DFT results

Q: What does hybrid DFT (HSE06) give for TlGaO₂ (Ima2)?
A: The calculated energy gap is 3.26 eV.

Task: estimate the hybrid DFT (HSE06) result for CdAlSbS (R3m).
Answer: 300 K lattice thermal conductivity (LTC) along a from the Peierls–Boltzmann equation using HSE06 10.40 W m⁻¹ K⁻¹, lattice thermal conductivity along the b axis at 300 K from the Boltzmann transport equation with HSE06 10.40 W m⁻¹ K⁻¹, lattice thermal conductivity along the c axis at 300 K (BTE, HSE06) 9.29 W m⁻¹ K⁻¹, phonon mean-free-path at a normalised accumulated thermal conductivity of 0.5 at 300 K (Peierls–Boltzmann equation, HSE06) 134.6 nm, average isotopically pure lattice thermal conductivity at 300 K (BTE, HSE06) 10.23 W m⁻¹ K⁻¹ and fraction of the scattering of heat-carrying phonons arising from four-phonon (4ph) processes in an HSE06 Boltzmann transport calculation at 300 K 15.2 %

Task: estimate the hybrid DFT (HSE06) result for CdZn₄Te₅ (P3m1).
Answer: calculated energy gap 1.81 eV

Task: estimate the anisotropic Eliashberg theory in r2SCAN result for La₃B₂N₄ (Immm).
Answer: superconducting transition temperature from anisotropic Eliashberg theory with the r2SCAN functional 0.0 K

Task: estimate the r2SCAN+rVV10 result for LiNbO3-type magnesium metastannate.
Answer: atomic volume 11.0 Å^3/atom

Q: What does DFT (r2SCAN) give for TaRhSi (Pnma)?
A: The atomic volume is 14.5 Å^3/atom.
Experimentally, TaRhSi (Pnma) has a volume of 14.51 Å³/atom (diffraction).

Task: estimate the DFT (r2SCAN) result for HP-LaPdSn.
Answer: ρλ 46.0 10⁻¹⁶ Ω m², ρ × λ (best axis) 25.8 10⁻¹⁶ Ω m², ρ_0λ along the worst transport axis 75.4 10⁻¹⁶ Ω m² and charge-current spin polarization P_j (majority spin positive) 0.00 %

Q: What does r2SCAN+rVV10 give for hexagonal rubidium hexafluorogermanate (P6₃mc)?
A: The bulk modulus B is 30 GPa.

Q: What does DFT (r2SCAN) give for ZnIn2SnSb4 (I-42m)?
A: The ΔH_f is -0.17 eV per atom.

Task: estimate the HSEsol result for SrCu₂O₂ (I4₁/amd).
Answer: calculated energy gap 3.09 eV
As measured, it has a band gap of 3.3 eV (298 K).

Q: What does r2SCAN+rVV10 give for P2-NaCoO2 (P63/mmc)?
A: The bulk modulus B is 164 GPa.

Q: What does r2SCAN+U give for barium dichromate (BaCr₂O₇) (C2/c)?
A: The ΔH_f is -2.12 eV per atom.

Task: estimate the DFT (r2SCAN) result for TiPdSi (Pnma).
Answer: magnetization M 0.00 Bohr magnetons per atom

Q: What does DFT (r2SCAN) give for yttrium aluminum garnet (Y₃Al₅O₁₂)?
A: The optical dielectric constant calculated with r2SCAN is 3.40.
Experimentally, it has an electronic permittivity of 3.5 (garnet).

Q: What does DFT (r2SCAN) give for the (001) surface of HfGe (Pnma)?
A: The surface energy γ is 1.34 J m-2.

Task: estimate the DFT (r2SCAN) result for Fe₈Al₃ (R3̄m).
Answer: max. atomic moment 2.70 μB, magnetic polarization J 1.72 T, Fermi-level spin polarization magnitude 69 % and min(E_non-FM) − E_FM 19 meV per magnetic atom

Q: What does DFT (r2SCAN) give for BaIn₂Al₂ (I4/mmm)?
A: The atomic volume is 26.6 Å^3/atom.

Task: estimate the DFT (r2SCAN) result for the (01-18) surface of Mg3Rh4Sb (R-3m).
Answer: vacuum work function 4.36 eV

Task: estimate the DFT (r2SCAN) result for TaAu₃ (Pm3̄m).
Answer: max. atomic moment 1.08 μB, magnetic polarization J 0.00 T, Fermi-level spin polarization magnitude 0.00 % and min(E_non-FM) − E_FM -31 meV per magnetic atom

Task: estimate the DFT (r2SCAN) result for YAlSe₃ (Pm).
Answer: optical dielectric constant calculated with r2SCAN 5.50

Q: What does Boltzmann equation in PET-MAD, on a structure that the potential relaxed and DFT didn't give for copper indium ditelluride (CuInTe₂) (I4̄2d) (temperature: 300)?
A: The MLIP-BTE ⟨κ_lat⟩ at 300 K is 8.56 W m⁻¹ K⁻¹, the phonon thermal conductivity in the direction of highest conductivity at 300 K from Boltzmann transport calculations with an ML potential is 8.68 W m⁻¹ K⁻¹, the min. principal κ_L (300 K, BTE, MLIP) is 8.32 W m⁻¹ K⁻¹, the ratio of largest to smallest principal lattice thermal conductivity at 300 K from the phonon Boltzmann equation with a machine-learnt potential is 1.04, the average lattice thermal conductivity without isotope scattering at 300 K from the Boltzmann transport equation with a machine-learned interatomic potential is 8.68 W m⁻¹ K⁻¹ and the MLIP-BTE average phonon linewidth normalized by frequency at 300 K is 1.37 %.
Experiment gives it a thermal conductivity of 4.9 W/(m K) (chalcopyrite, 300 K).

Task: estimate the DFT (r2SCAN) result for the (011̄2) surface of zinc hexafluorostannate (ZnSnF₆) (R3̄).
Answer: ionization energy 10.29 eV

Task: estimate the r2SCAN, from the Fermi surface result for ScAu₃ (Pmmn).
Answer: average plasma frequency 4.80 eV

Task: estimate the DFT-PBEsol result for Ti₁₀Ga₃Sb₃ (Fmm2).
Answer: magnetization M 0.00 Bohr magnetons per atom